First-principles data

At the hybrid DFT (HSE06) level, ordered Mg0.75Zn0.25Te in I-42m shows a calculated minimum direct energy gap of 3.00 eV and a calculated band gap in the presence of spin-orbit coupling of 2.71 eV.
According to hybrid DFT (HSE06), Ag2CdGeTe4 in I-4 has a calculated minimum direct energy gap of 0.84 eV, a crystallographic density Dx of 5.82 g/cm³ and an energy relative to the most stable decomposition products of -9 meV atom⁻¹.
At the hybrid DFT (HSE06) level, InGa2Sb3 in Cc shows a calculated minimum direct energy gap of 0.65 eV.
At the r2SCANh level, Cu2CdSnSeS3 in Cm shows a calculated minimum direct energy gap of 0.90 eV, a calculated band gap in the presence of spin-orbit coupling of 0.90 eV, a crystallographic density Dx of 5.04 g/cm³ and an energy relative to the most stable decomposition products of 3 meV atom⁻¹.
According to hybrid DFT (HSE06), Sr3Sc2Ge3O12 in Ia-3d has a calculated minimum direct energy gap of 5.24 eV.
At the r2SCANh level, B20 RuGe in P213 shows a calculated minimum direct energy gap of 0.68 eV, a crystallographic density Dx of 10.21 g/cm³ and an energy relative to the most stable decomposition products of -20 meV atom⁻¹. In experiments on it, the band gap is 0.15 eV (B20 cubic, ceramic, electrical resistivity).
According to hybrid DFT (HSE06), PaV3O6 in R3 has a calculated minimum direct energy gap of 1.23 eV.
According to DFT (r2SCAN), MgZn2O3 in Cmc21 has a calculated minimum direct energy gap of 2.19 eV. In the lab, MgZn2O3 (alloy, P63mc) shows a band gap of 3.99 eV (film, optical transmission).
According to hybrid DFT (HSE06), ordered CaSnAs0.5P1.5 in C2 has a calculated minimum direct energy gap of 1.83 eV.
At the hybrid DFT (HSE06) level, KAgZrTe3 in Cmcm shows a calculated minimum direct energy gap of 0.21 eV.
At the hybrid DFT (HSE06) level, SrCaLaBiO6 in P21 shows a calculated minimum direct energy gap of 4.31 eV, a crystallographic density Dx of 6.41 g/cm³ and an energy relative to the most stable decomposition products of -23 meV atom⁻¹.
At the hybrid DFT (HSE06) level, CuHg2AlS4 in I-4 shows a calculated minimum direct energy gap of 1.38 eV, a calculated band gap in the presence of spin-orbit coupling of 1.37 eV, a crystallographic density Dx of 5.86 g/cm³ and an energy relative to the most stable decomposition products of 7 meV atom⁻¹.
According to r2SCANh, ZnInGaTe4 in I-4 has a calculated minimum direct energy gap of 1.93 eV, a calculated band gap in the presence of spin-orbit coupling of 1.65 eV, a crystallographic density Dx of 5.58 g/cm³ and an energy relative to the most stable decomposition products of 3 meV atom⁻¹.
At the hybrid DFT (HSE06) level, Ga3SiCN3 in P3m1 shows a calculated minimum direct energy gap of 3.52 eV.
At the hybrid DFT (HSE06) level, K2BaSnTe4 in I-42m shows a calculated minimum direct energy gap of 1.57 eV and a calculated band gap in the presence of spin-orbit coupling of 1.48 eV.
According to hybrid DFT (HSE06), Mg6Se5S in C2/m has a calculated minimum direct energy gap of 2.88 eV, a crystallographic density Dx of 3.98 g/cm³ and an energy relative to the most stable decomposition products of 20 meV atom⁻¹.
According to r2SCAN+rVV10, CuZn3InS5 in P1 has a calculated minimum direct energy gap of 1.33 eV.
According to hybrid DFT (HSE06), Ca2AgO3 in C2/m has a calculated minimum direct energy gap of 1.53 eV.
At the hybrid DFT (HSE06) level, Ca2Al3O6F in P-1 shows a calculated minimum direct energy gap of 6.37 eV.
According to hybrid DFT (HSE06), Ca3Nb2O8 in I41/a has a calculated minimum direct energy gap of 5.23 eV.
According to hybrid DFT (HSE06), thortveitite-type Er2Si2O7 (remark: 4f levels left out) has a calculated minimum direct energy gap of 6.59 eV and a calculated band gap in the presence of spin-orbit coupling of 6.59 eV.
At the hybrid DFT (HSE06) level, ordered Mg0.5Cd0.5SnAs2 in I-4 shows a calculated minimum direct energy gap of 0.84 eV.
According to r2SCAN+rVV10, K3Ag3P2 in R-3m has a calculated minimum direct energy gap of 1.34 eV.
According to hybrid DFT (HSE06), CdAl4As4S in Imm2 has a calculated minimum direct energy gap of 2.47 eV.
According to hybrid DFT (HSE06), CsTbBeSe3 in Cmcm (remark: 4f levels left out) has a calculated minimum direct energy gap of 3.02 eV.
According to hybrid DFT (HSE06), Ba2LuTaO6 in Fm-3m has a calculated minimum direct energy gap of 5.07 eV, a calculated band gap in the presence of spin-orbit coupling of 4.99 eV, a crystallographic density Dx of 8.19 g/cm³ and an energy relative to the most stable decomposition products of -75 meV atom⁻¹.
At the r2SCAN+U level, SrBiMnFeO6 in R3 shows a calculated minimum direct energy gap of 1.74 eV and a calculated band gap in the presence of spin-orbit coupling of 1.50 eV.
According to hybrid DFT (HSE06), SrCaYBiO6 in P21 has a calculated minimum direct energy gap of 4.03 eV and a calculated band gap in the presence of spin-orbit coupling of 3.86 eV.
At the HSE06+D3 level, BaPH in R3m shows a calculated minimum direct energy gap of 1.87 eV, a crystallographic density Dx of 4.01 g/cm³ and an energy relative to the most stable decomposition products of -49 meV atom⁻¹.
According to hybrid DFT (HSE06), BaP3 in C2/m has a calculated minimum direct energy gap of 1.33 eV.
At the hybrid DFT (HSE06) level, GaCrO3 in R-3 shows a calculated minimum direct energy gap of 5.12 eV.
At the hybrid DFT (HSE06) level, ordered Ga0.5Al1.5O3 in R-3 shows a calculated minimum direct energy gap of 6.94 eV. Experimentally, Ga0.5Al1.5O3 (alloy, R-3c) has a band gap of 7.88 eV (film, XPS energy-loss onset).